MnRe2FeB4 (Pm); AM05; density of electronic states g(E) within roughly 0.4 eV on either side of the Fermi level: 0.682 states/eV per atom; spin polarization P close to the Fermi level: -21.15 %; highest spin magnetic moment among all atomic sites: 1.835 μ_B
hexagonal Ac2O3 (P-3m1, trigonal), 8 GPa; r2SCAN meta-GGA; average volume per atom: 17 Å³ per atom [experiment: Ac2O3 (P-3m1) at ambient pressure: volume 18.16 Å³/atom (diffraction)]
CdZnSnSe4 (I-4, tetragonal), +2% equibiaxial strain in (001), other strain components zero; HSEsol; theoretical minimum vertical band gap: 1.634 eV
BaSrHgAs2 (Cmc2_1, orthorhombic); DFT (PBEsol); wavenumber of the lowest-lying optical phonon at the Brillouin zone centre (negative if imaginary): 48.40 1/cm
CdZnGe2As4 (I-4, tetragonal); HSE06 hybrid DFT; theoretical minimum vertical band gap: 0.672 eV
Cd2Hg2ZnS5 (Imm2, orthorhombic); DFT (PBEsol); wavenumber of the lowest-lying optical phonon at the Brillouin zone centre (negative if imaginary): 22.33 1/cm; Tr(κL)/3 at room temperature: 1.772 W/m-K; direction-averaged lattice contribution to the thermal conductivity at room temperature with every element isotopically pure: 1.802 W/m-K
BeH2 (I-42d); DFT (PBEsol); average volume per atom: 8 Å³ per atom [experiment: BeH2 (Ibam): volume 8.09 Å³/atom (diffraction)]
TlTeS (P1, triclinic), +2.25% biaxial strain parallel to (001); DFT (PBEsol); wavenumber of the lowest-lying optical phonon at the Brillouin zone centre (negative if imaginary): 36.02 1/cm
L10 MnNi (P4/mmm); PET-OMat-S (machine-learned potential) (remark: without LO-TO splitting); highest phonon wavenumber at q = 0 (without LO–TO splitting): 243 1/cm
MnReIr10 (C2/m, monoclinic); MACE-MPA-0 (machine-learned potential); average volume per atom: 14 Å³ per atom
BaSr5Zr6O18 (P-6m2, hexagonal); MACE-MPA-0 (machine-learned potential) (remark: doubtful: the cell and its end members may not have kept one structure); BaZrO3–SrZrO3 mixing energy (P63/mmc endmembers as reference): -0.497 meV atom⁻¹
TaMo5 (Cmmm, orthorhombic); r2SCAN meta-GGA; wavenumber of the lowest-lying optical phonon at the Brillouin zone centre (negative if imaginary): 158.3 1/cm
CaCo2Ge2 (I4/mmm); HSE06 hybrid DFT; average volume per atom: 16 Å³ per atom
Gd2In (P63/mmc); DFT-LDA; net magnetization: 4.9 Bohr magnetons per atom
AgAl7 (P4/mmm, tetragonal); DFT (PBEsol) (remark: doubtful); density of electronic states g(E) within roughly 0.2 eV on either side of the Fermi level: 0.380 states/eV per atom
ordered Sn0.4Si0.2Ge0.4 (Imm2, orthorhombic); DFT (PBEsol); density of electronic states g(E) within roughly 0.4 eV on either side of the Fermi level: 0.111 states/eV per atom; G_Hill: 32.70 GPa; Young's modulus (Voigt–Reuss–Hill average): 82.48 GPa; max. Γ phonon freq. (computed cell): 349.6 1/cm; Sn2Si3–Sn2Ge3 mixing energy (Imm2 endmembers as reference): 2.556 meV atom⁻¹; VRH Poisson's ratio: 0.261
Sr2SiGeO6 (P2_1, monoclinic); r2SCAN meta-GGA; wavenumber of the lowest-lying optical phonon at the Brillouin zone centre (negative if imaginary): 49.27 1/cm; average ε∞: 2.882; mean long-wavelength refractive index: 1.698
Pb4S3Se (P4/mmm), on the lattice of Ca4S3Se; r2SCAN0; theoretical bandgap: 0.9 eV
Pd2Cu (P63/mmc); HSE06 hybrid DFT; theoretical bandgap: 0.0 eV
Cd5S3SeTe (R3m, rhombohedral); HSE06 hybrid DFT; theoretical minimum vertical band gap: 0.691 eV; mh* (harmonic average over directions): 0.326 m_0
LaRh2B2C (I4/mmm, tetragonal); MACE-MPA-0 (machine-learned potential) (remark: without LO-TO splitting); highest phonon wavenumber at q = 0 (without LO–TO splitting): 1206 1/cm
Ag5Al (P4/mmm, tetragonal); AM05; average volume per atom: 16 Å³ per atom
Rb4AlGa3Si2Ge2 (Imm2, orthorhombic); r2SCAN50 (remark: doubtful: the k-mesh, or the interpolation on it, may be too coarse); theoretical minimum vertical band gap: 2.217 eV
cubic ZnS, -2% [001] uniaxial strain; PBEsol+U+D3(BJ)-ATM; theoretical bandgap: 2.3 eV [experiment: unstrained ZnS (sphalerite, F-43m): band gap 3.6 eV]